Computed values

r²SCAN+rVV10 run on Ag1 P2 S6 Sb1 (space group P-1) finished: volume = 22 Å³/atom
r²SCAN+rVV10 run on Ba1 Cd1 F1 Sb1 (space group P4/nmm) finished: gap slope with pressure = -16.7 meV/GPa, calculated gap slope with log volume = 0.74 eV, calculated least direct gap slope with log volume = 0.74 eV, hydrostatic bulk modulus = 44.0 GPa
DFT (r2SCAN) run on Au6 Ba2 Ga1 Zn1 (space group R-3m) finished: field gradient Vzz (Ba) = -3.18 ×10²¹ V/m², field gradient's asymmetry (Ba) = 0.00, quadrupole coupling size (Ba) = 18.1 MHz, highest NQR line (Ba) = 9.07 MHz, field gradient Vzz (Zn) = -6.15 ×10²¹ V/m², field gradient's asymmetry (Zn) = 0.00
DFT (r2SCAN) run on Ni1 Pd1 (space group C2/m) finished: magnetisation = 0.52 T, spin polarisation at Fermi level = -77 %
DFT (r2SCAN) run on Cs1 I6 Ta1 (space group C2/c) finished: r2SCAN gap without the coupling = 1.19 eV
r²SCAN+rVV10 run on As2 Ba1 Bi2 (space group R-3m) finished: colour CIELAB (L*) = 73, colour CIELAB (a*) = 0.00, colour CIELAB (b*) = -2, colour CIELAB (C*) = 2
DFT (r2SCAN) run on Ca2Pd2Hg (space group Immm) finished: mean Bader charge (Ca) = 1.37 e, mean Bader charge (Pd) = -1.05 e, mean Bader charge (Hg) = -0.65 e
DFT (r2SCAN) run on Al1 Zn5 Zr6 (space group Immm) finished: field gradient Vzz (Al) = -0.16 ×10²¹ V/m², field gradient's asymmetry (Al) = 0.58, quadrupole coupling size (Al) = 0.585 MHz, highest NQR line (Al) = 0.166 MHz
DFT (r2SCAN) run on Ca1 Pd3 (space group I4/mmm) finished: mean Bader basin volume (Ca) = 11.3 Å³, mean Bader basin volume (Pd) = 19.1 Å³
hybrid DFT (HSE06) run on In1 Sb1 Se1 Sn1 (space group R3m) finished: calculated band gap with spin-orbit coupling = 0.00 eV
DFT (r2SCAN) run on PuGa2 (space group P6/mmm) finished: magnetisation = 0.97 T, spin polarisation at Fermi level = 45 %
DFT (r2SCAN) run on Al8 Ga3 Sr3 (space group Immm) finished: unscreened plasma energy of free electrons = 4.67 eV, least unscreened plasma energy over polarisations = 4.30 eV, lowest plasmon = 12.88 eV, plasmonic quality −ε1/ε2 at 633 nm = 0.11, sunlight absorbed by an opaque piece = 33 %, daylight through a 10 nm film = 15 %
r²SCAN + SOC run on bismuth tellurochloride (space group P3m1) finished: r2SCAN gap with the coupling = 0.64 eV [lab value: BiTeCl (polar hexagonal layered, P63mc): band gap = 0.7 eV (optical spectroscopy)]
DFT (r2SCAN) run on Ba3Cu11 (space group Immm) finished: states at the Fermi level = 0.40 per eV per atom
DFT (r2SCAN) run on Sr2Ag2F7 (space group C2/m) finished: elastic constant (C11) = 81.9 GPa, elastic constant (C12) = 37.0 GPa, elastic constant (C13) = 27.2 GPa, elastic constant (C22) = 51.7 GPa, elastic constant (C23) = 22.8 GPa, elastic constant (C33) = 26.5 GPa
hybrid DFT (HSE06) run on Mn1 Pu1 Se3 Tl1 (space group Cmcm) finished: calculated least direct gap = 2.50 eV
r²SCAN+rVV10 run on Al2 As3 K3 (space group P21/m) finished: electrons per atom (filled shells, K 3p) = 6.0, band centre from the valence band top (filled shells, K 3p) = -14.50 eV, electrons per atom (filled shells, Al 3p) = 1.8, electrons per atom (filled shells, As 4s) = 1.6, band centre from the valence band top (filled shells, As 4s) = -9.79 eV, electrons per atom (filled shells, As 4p) = 4.2
DFT (r2SCAN) run on Mo5 Nb1 Ta4 (space group P4/mmm) finished: wavelength (dip in reflectance) = 490 nm, reflectance (dip in reflectance) = 49 %
DFT (r2SCAN) run on La3 Pd1 Rh1 (space group P21/c) finished: volume = 28 Å³/atom
DFT (r2SCAN) run on ZrNiC (space group P-62m) finished: wavelength (dip in reflectance) = 520 nm, reflectance (dip in reflectance) = 41 %
DFT (r2SCAN) run on Ba2 Pd1 Sr6 (space group Fm-3m) finished: states at the Fermi level = 0.69 per eV per atom
DFT (r2SCAN) run on Y8IrPd2 (space group C2/m) finished: formation energy = -0.5 eV/atom
r²SCAN+rVV10 run on C7H5Cl5OTi (space group P-1) finished: hole mass (at 24° from [11−1]) = 5.6 m_e, hole mass (at 12° from [1−1−1]) = 8.8 m_e, hole mass (at 12° from [1−11]) = 29 m_e
DFT (r2SCAN) run on La4 Mg1 Ru1 (space group F-43m) finished: absorption of a small sphere in water (400 to 700 nm) = 16 μm²/μm³, absorption of a small sphere in water (700 to 1350 nm) = 4.0 μm²/μm³